Crystal & Space group & Case & Functional & Result & experiment \\
\hline
In1 Mn4 Nb1 & #216 & Hg$_{\mathrm{In}}$, 1 of 4 replaced & HSE06 hybrid DFT & DOS near E$_F$ (about ±0.4 eV) 0.516 states/eV per atom; spin polarization near the Fermi level -9.95 %; total spin magnetic moment of the cell 51.34 μB; maximum spin magnetic moment on a single atom 3.603 μB & - \\
CGeSi3 & Imm2 & - & r2SCAN meta-GGA & ΔH$_f$ 0.16 eV/atom & - \\
In2Al2N3P & Pm & - & HSE06 hybrid DFT & calculated HOMO-LUMO energy gap ΔE$_{HL}$ 0.075 eV & - \\
Ruddlesden-Popper Ba$_2$SnO$_4$ & - & - & GGA-PBEsol & density 6.691 g cm⁻³; avg. NN distance r$_{NN}$ 2.221 Å; length of lattice vector a 4.153 Å; cell length c 13.16 Å; average distance between Ba and its 8 nearest neighbours 2.841 Å & a = 4.143 Å (neutron powder diffraction); Ba2SnO4 (I4/mmm): density 6.4 g/cm³ (nanostructure, experimental, nanocrystalline powder, hydrostatic in toluene) \\